crystal	symmetry	system	lab value	theory	remark	result
Au2SnU	I4/mmm, no. 139	-	Au2SnU (Fm-3m): volume = 21.10 Å³/atom (diffraction)	r2SCAN	-	mean atomic volume 22 A^3/atom
RbH (rubidium hydride)	P6_3/mmc, no. 194	-	RbH (Fm-3m): band gap = 4.91 eV (powder, optical transmission)	HSE06	-	calculated band gap 3.8 eV
Cs3NiO3	P21/c	-	-	r2SCAN+U	the magnetic order is undecided	largest site-resolved magnetic moment 1.84 μB; saturation magnetic polarisation J_s 0.00 T; magnetic energy difference ΔE = E_other − E_FM (lowest-energy other order) 0.0 meV per magnetic atom
AlBi2Cs3	C2/m, no. 12	temperature: 300	-	HSE06	-	HSE06 lattice thermal conductivity κ_lat in the c direction at 300 K from the phonon Boltzmann equation 0.15 W/(m·K)
Te8S	C2	-	-	r2SCAN	-	mean atomic volume 35 A^3/atom
ScMo2S4Cl3	P312	-	-	r2SCAN+rVV10	-	incompressibility 35 GPa
Ho2Ir(010) surface	Pnma, no. 62	-	-	r2SCAN	-	specific surface energy 1.1 J/m^2
As2GaGe2LiSi5	P2_1/m, no. 11	-	-	r2SCAN+rVV10	-	enthalpy of formation -0.2 eV atom⁻¹
Be2SiO4 (beryllium silicate)	I-42d, no. 122	temperature: 300, mass of: Si, mass: 72.6	-	Boltzmann equation in r2SCAN, with Si's mass set to 72.6	-	share of κ_lat due to interband phonon tunnelling at 300 K (r2SCAN, Boltzmann equation, mass substitution on one element) 0.62 %; relative weight of four-phonon processes in the scattering of heat-conducting phonons at 300 K after changing the mass of one atomic species (r2SCAN Boltzmann transport) 1.5 %; Λ_50 at 300 K (phonon BTE, r2SCAN, mass of one element changed) 151.0 nm; r2SCAN phonon thermal conductivity in the a direction at 300 K from Boltzmann transport theory with one element's mass artificially altered 65.43 W/(m·K); κ_l,b (300 K, BTE, r2SCAN, mass substitution on one element) 65.43 W/(m·K); c-axis lattice thermal conductivity at 300 K from the Boltzmann transport equation in r2SCAN with the atomic mass of one element altered 67.75 W/(m·K)
In2IrRh	Fm-3m, no. 225	-	-	r2SCAN+rVV10	-	magnetic moment per atom 0.0 μB per atom
CrO2 (chromium dioxide)	Pbcn, no. 60	-	CrO2 (P42/mnm): saturation moment per atom = 0.677 μB	r2SCAN+rVV10	-	magnetic moment per atom 0.7 μB per atom
O6Pb2Zr	Pnnm, no. 58	carriers: electrons, per-atom: 0.1	-	r2SCAN	-	superconducting critical temperature T_c with 0.1 added electrons per atom in r2SCAN 17.4 K; anisotropic T_c at a doping of 0.1 electrons per atom (r2SCAN) 16.5 K; electron-phonon coupling strength calculated with r2SCAN for 0.1 added electrons per atom 1.51; logarithmic moment ω_log of the r2SCAN Eliashberg spectral function at a doping level of 0.1 e⁻/atom 10.8 meV
CsScBr4	P21/c	-	-	HSE06	-	calculated minimum vertical gap between the valence and conduction bands 4.67 eV; calculated energy gap including spin-orbit interaction 4.54 eV; mass density 3.48 g/cm^3; formation energy with respect to competing phases 14 meV/atom
ZnSnN2 (zinc tin nitride)	Pmc2_1, no. 26	-	-	r2SCAN	-	lattice contribution to the thermal conductivity at 300 K, maximized over direction (Boltzmann equation, r2SCAN functional) 61.94 W/(m·K); r2SCAN isotope effect P = (κ_pure − κ_nat)/κ_nat on the lattice thermal conductivity at 300 K 17.7 %
GaRbSi7Te12	P1, no. 1	-	-	HSE06	-	calculated band gap 2.5 eV
MgCo2O4 (magnesium cobaltite)	Pnma, no. 62	-	-	r2SCAN	-	calculated band gap 1.6 eV